Calculated properties

## La4InGa3O12 (space group P-1)
HSE06 hybrid DFT results
calculated E_gap: 5.12 eV

## WRh8 (space group I4/mmm)
HSE06 hybrid DFT results
calculated E_gap: 0.00 eV

## Hf2Pt2InSb (space group I-42d), (110) face, 4.5 Å slab
HSEsol results
calculated E_gap: 0.29 eV

## C54 RuAl2
HSE03 results
calculated E_gap: 0.44 eV
observed: band gap = 0.3 eV (polycrystal, 95% dense, Arrhenius fit of resistivity above 500 K)

## ordered Hg0.5Zn0.5S (space group Cm), (010) face, 3.9 Å slab
HSE06 hybrid DFT results
calculated E_gap: 2.78 eV

## LaPdGa2Si (space group Imm2), (100) face, 12.5 Å slab
r2SCAN meta-GGA results
calculated E_gap: 0.00 eV

## Pt2Au (space group I4/mmm), (110) face, 4.0 Å slab
HSEsol results
calculated E_gap: 0.00 eV

## NbWMo4 (space group Cmm2), (010) face, 6.7 Å slab
HSE12s+SOC results
calculated E_gap: 0.00 eV

## In4Se3S (space group Pm), sheet, 2 layers
N12 results
calculated E_gap: 1.16 eV

## LaRhSi2 (space group P21/m), (100) face, 8.8 Å slab
DFT (PBEsol) results
calculated E_gap: 0.00 eV
observed: bulk LaRhSi2 (oC16 (CeNiSi2 type), Cmcm): band gap = 0 eV (a metal, no gap)

## MgY2 (space group Cmcm)
HSE06 hybrid DFT results
calculated E_gap: 0.00 eV

## LiTl2TiCl6, (10-10) film, thickness ≈ 12 Å, indices referred to the ordered cell, Br substituted for the outermost Cl
DFT (PBEsol) results
calculated E_gap: 0.00 eV

## YIrSi (space group Pnma), (010) face, 4.2 Å slab
HSE06 hybrid DFT results
calculated E_gap: 0.00 eV
observed: bulk YIrSi (Pnma): band gap = 0 eV (a metal, no gap)

## BaSrCoVO6 (space group F-43m)
DFT (PBEsol) results
remark: doubtful: the gap is so narrow that the bands may be crossed or inverted
calculated E_gap: 0.11 eV

## Ni4Au2Sn7 (space group C2/m), (100) face, 6.6 Å slab
DFT (PBEsol) results
calculated E_gap: 0.00 eV

## Mg6PtGa2 (space group P-62m), (10-10) surface, 20.1 Å film
DFT (PBEsol) results
calculated E_gap: 0.00 eV

## YLuCl2F4 (space group I4/mmm)
HSE06@PBE results
calculated E_gap: 7.24 eV

## FePt2Ni8 (space group C2/m), (100) face, 18.5 Å slab
HSE06 hybrid DFT results
calculated E_gap: 0.00 eV

## BeSiSb2 (space group I-42d), (110) face, 12.3 Å slab
DFT (PBEsol) results
calculated E_gap: 0.00 eV

## CrPdP, (10-10) film, about 11 Å thick
HSE06 hybrid DFT results
calculated E_gap: 0.00 eV

## MgMnPd6 (space group I4mm), (100) face, 3.9 Å slab
HSE06 hybrid DFT results
calculated E_gap: 0.00 eV

## LaNiSb (space group P63/mmc)
WC results
calculated E_gap: 0.00 eV

## Cs2TiF4Cl2 (space group C2/m), (010) face, 13.7 Å slab
HISS+SOC results
calculated E_gap: 5.48 eV

## Sb4SiSe8 (space group F-43m)
MN15-L results
calculated E_gap: 0.90 eV

## W7Mo5 (space group C2/m)
HSE06 hybrid DFT results
calculated E_gap: 0.00 eV

## Tl2Se5 (space group C2/m)
BEEF-vdW results
calculated E_gap: 0.42 eV

## RuAl6Si2 (space group P-62m), (10-10) surface, 11.7 Å film
HISS results
calculated E_gap: 0.00 eV

## Ag2GeS3 (space group Cc)
DFT (PBEsol) results
calculated E_gap: 0.26 eV
observed: Ag2GeS3 (Cmc21): band gap = 2.04 eV (powder, UV-vis diffuse reflectance)

## CaBi2O6 (space group P-31m)
HSE06 hybrid DFT results
remark: doubtful: two programs disagree under PBEsol
calculated E_gap: 2.76 eV

## BaIn4Bi2 (space group P42/mnm)
HSE06 hybrid DFT results
calculated E_gap: 0.00 eV

## Zr3RhGa5 (space group P-62m), (10-10) surface, 17.2 Å film
r2SCAN meta-GGA results
calculated E_gap: 0.00 eV

## Pd4Ni2Ge2Si (space group Amm2), (010) face, 21.7 Å slab
DFT (PBEsol) results
calculated E_gap: 0.00 eV